DFT results

compound; space group; system; functional; remark; result; measured
ordered Ge0.5Si2.5N4; Pm; neutral vacant nitrogen site (Va_N) (site 5 of 8), 28-atom host supercell, chemical potentials taken from the elemental phases; TPSS; doubtful: it includes the strain energy of another functional's geometry; E_f 4.14 eV; -
Ga2TeSSe; Cc; -; PBEsol; -; volume 25.5 Å³ per atom; -
ordered Hf0.2Zr0.8N; I4/m; neutral nitrogen self-interstitial (N_i), 30-atom host supercell, chemical potentials taken from the elemental phases; PBEsol; -; E_f 2.72 eV; -
monoclinic hafnia(010) slab; -; thickness t = 10.3 Å; PBEsol; -; electron affinity (EA) 1.78 eV; HfO2 (phase not stated): electron affinity 2.5 eV
demicheleite-(I) (bismuth sulfide iodide); Pnma; -; PBE+D3(BJ); -; volume 29.8 Å³ per atom; volume 29.62 Å³/atom (diffraction)
ordered Zr0.5Ti0.5N; Pmmn; -; PET-OMat-S (machine-learned potential); -; formation enthalpy -1.67 eV/atom; -
GaN (gallium(III) nitride); -; (10-10) facet, thickness t = 11.0 Å; LDA; doubtful: it includes the strain energy of another functional's geometry; surface energy σ 2.07 J/m^2; -
GaSbTe3; -; sheet; PBEsol; doubtful; E_vac − EF 4.92 eV; -
MgAg3; I4/mmm; -; PBEsol; -; average DOS within approximately ±0.4 eV of the Fermi level 0.285 states/eV per atom; -
ordered Sn0.375Si0.125Ge0.5; P-43m; -; LDA; -; volume 25.4 Å³ per atom; -
ordered In0.2Ga0.8As; Cm; antimony substitutional on arsenic (Sb_As) (site 2 of 5), 1 of 15 replaced; PET-MAD-S 1.6 (machine-learned potential); -; substitution energy E_sub 0.80 eV; -
TaV2C3; Immm; -; PBE; -; "average DOS within approximately ±0.4 eV of the Fermi level 0.544 states/eV per atom; intraband plasma frequency ωp (isotropic average) 5.647 eV; ρ × λ (directional average) 7.573 10⁻¹⁶ Ω m²; alloy formation enthalpy from the Fm-3m parent compounds TaC and VC 38.83 meV atom⁻¹"; -
Ge2Si; P3m1; (11-20) surface, 5.9 Å film, hydrogen-capped; HSE06@PBE; -; computed smallest direct gap 2.138 eV; -
ordered Hf0.5Ti0.5O2; I4_1/a; -; SevenNet-0 (machine-learned potential); doubtful: the cell and its end members may not have kept one structure; alloy formation enthalpy from the P42/nmc parent compounds HfO2 and TiO2 -60.17 meV atom⁻¹; -
In3AlGaP3As2; Cm; -; PBEsol; -; volume 24.7 Å³ per atom; -
TiPt2PdSi4; Pm; antimony substitutional on silicon (Sb_Si) (site 1 of 4), doped with 6.25% antimony; revPBE; -; average DOS within approximately ±0.4 eV of the Fermi level 0.510 states/eV per atom; -
Mg2PCl(11-20) slab; P-6m2; thickness t = 6.7 Å; HSE06@PBE; -; computed energy gap 2.40 eV; -
Ag; Fm-3m; -; r²SCAN; -; average DOS within approximately ±0.4 eV of the Fermi level 0.283 states/eV per atom; -
Sc2Ge2Te5; P-3m1; neutral germanium self-interstitial (Ge_i), 36-atom host supercell, chemical potentials taken from the elemental phases; PET-OMAD-S (machine-learned potential); doubtful: it includes the strain energy of another functional's geometry; E_f 0.39 eV; -
α-molybdenum digermanide; -; neutral vacant molybdenum site (Va_Mo), 24 atoms per supercell; r²SCAN; -; average DOS within approximately ±0.4 eV of the Fermi level 0.224 states/eV per atom; -
double perovskite Ba2ZnMoO6; -; -; AM05+U; -; "computed max. energy gap near EF 2.479 eV; computed energy gap between occupied and unoccupied states 2.479 eV"; -
Ta2W2CN3; P3m1; -; PBEsol; -; "average DOS within approximately ±0.2 eV of the Fermi level 0.251 states/eV per atom; VRH shear modulus G 231.0 GPa; polycrystalline Young's modulus (Hill) 575.9 GPa; C11 679.5 GPa; C12 201.4 GPa; C13 211.3 GPa"; -
BiSb5Te9; P1; neutral vacant tellurium site (Va_Te) (site 6 of 9), 30-atom host supercell, chemical potentials taken from the elemental phases; PBE+D3(BJ); -; E_f 1.81 eV; -
AlRu; R-3m; -; MACE-MPA-0 (machine-learned potential); -; volume 13.6 Å³ per atom; AlRu (Pm-3m): volume 13.39 Å³/atom (diffraction)
In5GaTe5Se; -; sheet; SCAN; doubtful: it includes the strain energy of another functional's geometry; formation enthalpy -0.40 eV/atom; -
LiSi2N3; -; slab cut parallel to the (110) plane, thickness: approx. 9 Å, indexing: ordered cell, substitution: Na for outermost Li; PBE; -; computed smallest direct gap 3.389 eV; -
ordered Hf0.5Zr0.5O2(100) slab; Pmmn; thickness t = 7.2 Å; LDA; -; computed energy gap 3.50 eV; -
NaInSe2; R-3m; sulfur substitutional on selenium (S_Se), 1 of 14 replaced; RPBE; doubtful: it includes the strain energy of another functional's geometry; substitution energy E_sub -0.13 eV; -
Y2C2IBr; -; selenium substitutional on bromine (Se_Br) in a sheet, 1 of 4 replaced; PBE; -; average DOS within approximately ±0.4 eV of the Fermi level 0.252 states/eV per atom; -
Cd4MgZn3Se3Te5; Pm; -; HSE06@PBE; -; computed energy gap 1.41 eV; -
MgCdSnGeO6; R3; -; SevenNet-0+D3(BJ) (machine-learned potential); -; volume 11.5 Å³ per atom; -
thortveitite-type magnesium pyroarsenate(110) slab; -; thickness t = 15.5 Å; PBE; -; "mean distance to the closest neighbouring atom 1.776 Å; distance between the top and bottom atomic planes of the slab 14.83 Å; smallest interatomic separation 1.699 Å"; -